First-principles data

Compound, Symmetry, experimental value, Theory, Cell volume per atom [Å3/atom]
cubic Laves phase CeAl2, -, volume 21.74 Å³/atom (diffraction), optB86b-vdW, 20.7
β-tungsten oxide (W10O29), -, volume 13.67 Å³/atom (diffraction), rVV10, 14.3
α-BiTaO4, -, volume 13.72 Å³/atom (diffraction), optB88-vdW, 14.1
rhombohedral CsGeCl3, R3m, -, SCAN, 31.6
fluorite-type HgF2, -, volume 14.17 Å³/atom (diffraction), r²SCAN-L, 14.5
Ni3Sn4, C2/m, volume 17.86 Å³/atom (diffraction), B3LYP, 18.6
nickelphosphide (Ni3P), -, volume 10.98 Å³/atom (diffraction), BLYP, 11.6
Ba(N3)2, P21/m, -, r²SCANh, 16.2
D023 ZrAl3, I4/mmm, volume 17.28 Å³/atom (diffraction), HSE06, 17.2
BaAg2SnS4, I222, volume 24.78 Å³/atom (diffraction), HSEsol, 24.4
La2Ti2O7, P21, volume 12.65 Å³/atom (diffraction), r²SCAN, 12.8
Be2SiO4, R-3, volume 8.82 Å³/atom (diffraction), LDA, 8.6
Er2CdS4, Fd-3m, volume 24.42 Å³/atom (diffraction), PBE, 25.2
ErVO4, I41/amd, volume 13.17 Å³/atom (diffraction), r²SCANh, 12.8
Nb5Si3, I4/mcm, volume 15.91 Å³/atom (diffraction), r²SCANh, 16.0
La5Ge3, P63/mcm, -, r²SCANh, 30.7
MoPt2-type VPt2, Immm, volume 14.39 Å³/atom (diffraction), OFR2, 14.2
Cu3SbSe4, I-42m, volume 22.59 Å³/atom (diffraction), r²SCAN0, 22.5
Ba3InS4Cl, I4/mcm, "volume 27.93 Å³/atom (296 K, diffraction)", r²SCAN+D4, 28.1
BaGd2ZnO5, Pnma, volume 14.34 Å³/atom (diffraction), HSEsol, 13.9
Pr3Ga3Ge2O10S3, P-62c, -, PBE, 16.0
Cs2CO3, P21/c, volume 21.21 Å³/atom (diffraction), LDA, 19.1
Li2Mo2O5(SeO3)2, Pmn21, -, revPBE, 14.6
Pd(IO3)2, Pbca, "volume 14.76 Å³/atom (293 K, diffraction)", PBE, 17.5
chalcopyrite CuInTe2, -, volume 29.33 Å³/atom (diffraction), vdW-DF3-opt2, 30.5
K2Au2SnS4, P-1, volume 26.85 Å³/atom (diffraction), HSE06, 29.0
siderite (FeCO3), -, volume 9.76 Å³/atom (diffraction), r²SCANh, 9.6
fluorite-type SrCl2, Fm-3m, volume 28.23 Å³/atom (diffraction), "PET-MAD (a learned potential that was trained on r²SCAN), at its own relaxed structure and not DFT's", 28.4
BaV2O6·H2O, P212121, -, "PBEsol, at 300 K with vibrations, on the crystal relaxed again in that", 13.7
A15 V3Si, -, volume 13.24 Å³/atom (diffraction), B3LYP, 13.0
CaWO4, I41/a, volume 13.03 Å³/atom (diffraction), optB86b-vdW, 13.0
Ti2Ga, P63/mmc, volume 16.15 Å³/atom (diffraction), HSE06, 16.2